Computed values

With HSE06, we obtain for NbMoSe4 (P-3m1) a computed band gap of 0.00 eV. Calculations on the Ca-Cd-Ga compound CaCdGa3 (I-4m2) with HSE06 yield a computed band gap of 0.00 eV. With rMGGAC, we obtain for PbB2ZrO6 (R-3) a computed band gap of 4.58 eV. Calculations on the Sr-Pd-Sn compound SrPdSn2 (Pnma) with PBEsol yield a computed band gap of 0.00 eV. With GW (G₀W₀@PBE), we obtain for CsAu (Pm-3m) a computed band gap of 1.94 eV. In the lab, it shows an optical gap of 2.6 eV (CsCl type, 298 K). With TPSSh, we obtain for Ba5Bi2OSe (P4/mmm) a computed band gap of 0.99 eV. Calculations on the Ni-Fe compound NiFe (Pm-3m) with r2SCAN+rVV10 yield a computed band gap of 0.00 eV. With HSE06, we obtain for zeta′-Au5Sn ((0001) in-plane biaxial strain of +1.5%) a computed band gap of 0.00 eV. When unstrained Au5Sn (R32) is measured, the band gap is 0 eV (a metal, no gap). With PBEsol, we obtain for Zn5SeTe4 (Cm) (uniaxial strain ∥ [001]: +2%) a computed band gap of 0.97 eV. Calculations on the Nb-W compound Nb4W5 (P-3m1) with HSE06 yield a computed band gap of 0.00 eV. Calculations on C2H12F6N6Ti (C2/m) with rVV10 yield a computed band gap of 2.53 eV. With HSE06, we obtain for the vanadium aluminum nitride V7AlN2 (Fm-3m) a computed band gap of 0.00 eV. Calculations on Ga2PAs (P4/mmm) (in the unit cell of In2PAs) with HSE06 yield a computed band gap of 0.00 eV. In experiments on unstrained Ga2PAs (alloy, F-43m), the band gap is 2.0 eV (300 K). Calculations on Cd2Zn3S2Te3 (R3m) with LDA yield a computed band gap of 0.00 eV. With HSE06, we obtain for β-trilithium nitride a computed band gap of 2.30 eV. Measurements on Li3N (P6/mmm) find a band gap of 2.2 eV (300 K). Calculations on Na2ScSbSe4 (P2/m) with HSE06 yield a computed band gap of 1.81 eV. Calculations on the Pt-Cu-Al compound PtCu3Al (Imm2) (applied [001]–[100] shear of +3.38%) with HSE06 yield a computed band gap of 0.00 eV. With HSE06+D3(BJ), we obtain for the titanium tin selenide TiSn2Se6 (R-3) (remark: doubtful) a computed band gap of 0.32 eV. With LAK, we obtain for Ti4Al2Sn5Ge (Cm) a computed band gap of 0.00 eV. With r2SCAN+SOC, we obtain for WPd4 (R-3m) a computed band gap of 0.00 eV. With HISS, we obtain for the W-Co compound WCo2 (C2/m) a computed band gap of 0.00 eV. With HSE06, we obtain for Ta5W4Ru (P4/mmm) a computed band gap of 0.00 eV. With HSE06, we obtain for the aluminum gallium nitride AlGaN2 (P3m1) a computed band gap of 3.80 eV. With HSE06+D3(BJ), we obtain for the niobium tin platinum selenide NbSn2PtSe8 (P2/m) (in the unit cell of NbSn2PtS8) a computed band gap of 0.00 eV. Calculations on C8H8N18O8 (P-1) with HSE06+D3 yield a computed band gap of 2.95 eV. With r2SCAN+rVV10, we obtain for the hafnium zirconium tin telluride HfZr2SnTe8 (P2/m) a computed band gap of 0.00 eV. Calculations on SbTl3 (Pm-3m) with r2SCAN-L yield a computed band gap of 0.00 eV. With B3LYP, we obtain for MgCN2 (magnesium carbodiimide) (R-3m) (uniaxial strain ∥ [0001]: -1%) a computed band gap of 5.61 eV. Calculations on Cu3AsTe4 (I-42m) with HSE06 yield a computed band gap of 0.00 eV. Calculations on the titanium platinum sulfide Ti2PtS6 (C2/m) (at p = 6 GPa) with HISS yield a computed band gap of 0.78 eV. Calculations on the magnesium vanadium oxide Mg2V3O8 (C2/m) with vdW-DF2 (remark: doubtful: the gap is so narrow that the bands may be crossed or inverted) yield a computed band gap of 0.14 eV. Calculations on Pb3CdS2Se2 (R3m) ((11-20) in-plane biaxial strain of -2.25%) with HSE12s yield a computed band gap of 0.88 eV.